Calculated properties

Pb₂HfNbO₆ [P4/mmm], ε_biax = -1.5% in the (001) plane | DFT-PBEsol | calculated bandgap: 0.00 eV
KNaFeF₄ [I4mm], uniaxially strained by +2% along [001], zero transverse strain | DFT-PBEsol | mean nearest-neighbour distance: 2.144 Å | minimum first-shell coordination distance d_min of K: 2.473 Å | largest K–ligand distance in the first coordination shell: 2.934 Å
Nb₄VN₅ [I4/mmm], ε_biax = +3% in the (100) plane | optB86b-vdW | N(E) within ~0.2 eV of EF: 0.546 states/eV per atom | spin polarization near the Fermi level: 19.48 % | largest single-site spin moment (m_max): 1.263 μ_B
CaCuSe₂ [P4/mmm] | DFT-PBE | cell volume per atom: 23.5 A^3/atom
RbAu [Pm-3m] | r²SCAN+rVV10 | cell volume per atom: 33.0 A^3/atom; vs measured: volume 34.64 Å³/atom (diffraction)
Ba₄Ti₃O₁₀ [Cmce], external pressure of 9 GPa | DFT (r2SCAN) | largest Ba–ligand distance in the first coordination shell: 2.804 Å | volumetric change: -5.656 %
ordered Sc₀.₅Al₀.₅N [P3m1] | GW (G0W0 from PBE) | calculated bandgap: 4.25 eV
BiSb₃Se₄Te₂, 2D slab | DFT-PBEsol | calculated bandgap: 0.75 eV
Cu₃N [Pm-3m], uniaxially strained by -3.6% along [001], zero transverse strain | AM05 (remark: without LO-TO splitting) | highest Γ-point phonon frequency: 830 cm^-1; vs measured: Cu3N (cubic anti-ReO3, Pm-3m): highest zone-centre phonon 629.1 cm⁻¹ (film, FTIR reflectivity and transmissivity)
Cd3B2Ge3C2 [P-6m2], at 6 GPa | DFT (r2SCAN) | volumetric change: -5.427 %
In2Al3As5 [R3m], +3% biaxial strain in the (0001) plane | LAK | cell volume per atom: 27.2 A^3/atom
MoSeTe, 2D slab, uniaxial Δa/a0 = -1.5%, with a the shortest lattice vector | DFT-PBE (remark: without LO-TO splitting) | highest Γ-point phonon frequency: 317 cm^-1